Crystal & Symmetry & Theory & Remark & Result & experiment \\
\hline
K$_2$AgAsSe$_4$ & I$\bar{4}$2m & hybrid DFT (HSE06) & - & computed smallest direct gap 1.49 eV & - \\
Ta$_2$O$_5$ & Pmmm & hybrid DFT (HSE06) & - & computed smallest direct gap 2.06 eV & Ta2O5 (Amm2): band gap = 4.0 eV (powder, diffuse reflectance) \\
LiCrVTe$_3$ & R$\bar{3}$ & r2SCAN+rVV10 & - & computed smallest direct gap 0.31 eV & - \\
Ba$_2$PdO$_2$Cl$_2$ & I4/mmm & hybrid DFT (HSE06) & - & computed smallest direct gap 1.52 eV & - \\
Bi$_2$MgI$_2$ & R$\bar{3}$m & hybrid DFT (HSE06) & - & computed smallest direct gap 0.95 eV & - \\
Na$_2$Mn$_3$Cl$_8$ & R$\bar{3}$m & hybrid DFT (HSE06) & - & computed smallest direct gap 5.20 eV; ρ 2.57 g/cm^3 & - \\
Cs$_3$KBeSe$_3$ & P31c & hybrid DFT (HSE06) & - & computed smallest direct gap 3.16 eV & - \\
DyTaO4 & P2/c & DFT (r2SCAN) & 4f levels left out & computed smallest direct gap 4.98 eV & - \\
rhombohedral BiFeO3 & R3c & hybrid DFT (HSE06) & - & computed smallest direct gap 3.57 eV; ρ 8.27 g/cm^3 & density = 8.38 g/cm³ (bulk) \\
KCr$_2$F$_6$ & P2$_1$/c & hybrid DFT (HSE06) & - & computed smallest direct gap 2.98 eV; ρ 3.27 g/cm^3 & - \\
Cs$_2$Li$_2$(O$_2$)(OH)$_2$ & Immm & hybrid DFT (HSE06) & - & computed smallest direct gap 3.96 eV & - \\
RbNdBeO3 & P63/mmc & hybrid DFT (HSE06) & 4f levels left out & computed smallest direct gap 4.39 eV & - \\